Ag1 Y1 (Cmcm) by HSE06 hybrid DFT → incompressibility 61 GPa; vs measured: Ag1 Y1 (Pm-3m): bulk modulus = 70.1 GPa (single crystal, from measured single-crystal elastic constants)
As3 Ba2 P1 Ru4 (Amm2) by LAK (remark: doubtful: it includes the strain energy of another functional's geometry) → E_form -0.86 eV atom⁻¹
C6H7NO3 (P2_1/m) by rVV10 → lowest optical phonon frequency at Γ (imaginary shown as negative) 45.42 cm^-1
La2TiZnAs2O2 (P-4m2), +0.75% uniaxial strain along [100] by HSE06 hybrid DFT → average volume per atom 19.2 Å³/atom
chlorine (Cmce), at a pressure of 3 GPa by rev-vdW-DF2 (remark: doubtful) → orientationally averaged effective hole mass (harmonic average) 2.931 m_0
Hf1 Te8 Ti1 Zr2 (C2) by HLE17 → calculated bandgap 0.00 eV
Au2 Ga1 Y4 Zn1 (R-3m) by PET-OMat-S (machine-learned potential) → lowest optical phonon frequency at Γ (imaginary shown as negative) 38.05 cm^-1
MoCoFe2 (P4/mmm) by DFT (PBEsol) → DOS near E_F (about ±0.2 eV) 1.022 states/eV per atom, avg. Fermi velocity v_F 2.941 10⁵ m/s, spin polarisation near the Fermi level -29.20 %, largest local magnetic moment (spin contribution) 0.644 μB
C2 N5 Ti6 Zr1 (Cm), uniaxial ε_[010] = -3%, ε_⊥ = 0 by PET-OMat-S (machine-learned potential) → energy relative to the unstrained structure 16.76 meV/atom, applied uniaxial stress (σ > 0 for tension) -18.66 GPa
Co1 Nb1 (Pnma) by HISS → calculated bandgap 0.00 eV
2H-YCuO2 (P6_3/mmc) by LDA (VWN) (remark: doubtful) → orientationally averaged effective hole mass (harmonic average) 1.656 m_0
C1 Co1 Fe2 Lu1 (P4/mmm) by r2SCAN meta-GGA → average volume per atom 12.6 Å³/atom